First-principles data

## NaHZnSiO₄ [P2₁2₁2₁], +1.5% biaxial strain parallel to (100)
GGA-PBEsol results
distance from sodium to the furthest atom in its first coordination sphere: 2.822 Å
ε⊥ (normal to the (100) plane): -1.045 %

## Al₂PAs [R3m]
DFT-LDA results
elastic tensor component C13: 44.35 GPa
elastic tensor component C33: 159.6 GPa
elastic tensor component C44: 38.80 GPa
Poisson's ratio from the Hill-averaged bulk and shear moduli: 0.274
hardness (Vickers, empirical estimate): 6.656 GPa
speed of sound (longitudinal, polycrystalline): 6.724 km/s

## Ir₂Si [P6₃/mmc], pressure: 5 GPa
r²SCAN results
atomic volume: 13.4 Å^3/atom

## Cd₂SSe [P3m1], +2.25% biaxial strain parallel to (112̄0)
MACE-MPA-0+D3(BJ) (machine-learned potential) results
atomic volume: 27.6 Å^3/atom

## TaW [Cmmm], -2.4% biaxial strain parallel to (100)
CHGNet 0.3.0 (machine-learned potential) results
remark: without LO-TO splitting
top zone-centre optical mode: 101 cm^-1

## YCd₃ [Fm3̄m]
optB88-vdW results
atomic volume: 23.4 Å^3/atom
measured: volume 25.45 Å³/atom (diffraction)

## MgBNi3 [Pm-3m]
revTPSS results
calculated E_gap: 0.00 eV

## WTi₂VSi₄ [Pmm2], -0.75% biaxial strain parallel to (001)
GGA-PBE results
density of states within about 0.2 eV of the Fermi energy: 0.541 states/eV per atom
total energy per atom referenced to zero strain: 1.611 meV/atom
mean biaxial stress (tension positive): -2.226 GPa

## Ga4Al4NP7 [Cm], +2.4% shear strain between [001] and [010]
GFN1-xTB (tight binding) results
total energy per atom referenced to zero strain: 1.469 meV/atom
shear stress σs: 0.954 GPa

## Sn2GeSiO8 [Cmm2], -1% biaxial strain in the (001) plane
GGA-PBE results
atomic volume: 10.5 Å^3/atom

## TaCrN₂ [P4/mmm], +4.5% biaxial strain parallel to (001)
HSE results
magnetization M: 0.74 μB/atom

## WO3 [Pm-3m], +3% biaxial strain in the (001) plane, other dimensions held
PET-OMat-S (machine-learned potential) results
remark: without LO-TO splitting
top zone-centre optical mode: 585 cm^-1

## Te2SiO6 [P21/c]
MACE-MPA-0 (machine-learned potential) results
G_Hill: 25.26 GPa
polycrystalline Young's modulus (Hill): 62.27 GPa
Poisson's ratio from the Hill-averaged bulk and shear moduli: 0.233
speed of sound (longitudinal, polycrystalline): 3.910 km/s
speed of sound (shear waves, polycrystal): 2.308 km/s
Debye temperature from elastic constants: 310.4 K

## ThRu2Ge2 [I4/mmm]
AM05 results
calculated E_gap: 0.00 eV

## Ca3FeO4F [I4/mcm]
PBE+U results
atomic volume: 13.0 Å^3/atom

## M-type LuTaO4 [C2/c]
r²SCAN results
energy per atom referenced to the P2/c structure: 3.64 meV/atom